Computed values

Formula & Symmetry & Case & Theory & Calculated electronic band gap [eV] & experiment \\
\hline
Al$_{2}$Ni$_{3}$Ti$_{3}$ & Pm, No. 6 & (001) plane strained biaxially by +2% & r²SCAN+rVV10 & 0.00 & - \\
In3GaN4 & P3m1 & +1.6% uniaxial strain along [0001] & HSE06 hybrid DFT & 0.75 & - \\
NbPb$_{2}$LaO$_{6}$ & Amm2, No. 38 & - & DFT (PBE) & 2.73 & - \\
Al$_{2}$PAs & R3m, No. 160 & - & B3LYP & 2.70 & - \\
zinc-blende ZnSe & F$\bar{4}$3m, No. 216 & (111) plane strained biaxially by +3% & GW (G₀W₀@PBE) & 1.72 & unstrained ZnSe (F-43m): band gap 2.69 eV (bulk, UV-Vis absorption) \\
AlGaO$_{3}$ & R3c, No. 161 & at the lattice parameters of InAlO$_{3}$ & HSE06 hybrid DFT & 4.44 & AlGaO3 (alloy, R-3c): band gap 6.45 eV (film, XPS energy-loss onset) \\
Ti2CO2 & I-4m2 & on the lattice of Ge2CO2 & r²SCANh & 1.96 & - \\
beta-Zn2P2O7 & C2/m & - & HSE06@PBE & 5.59 & - \\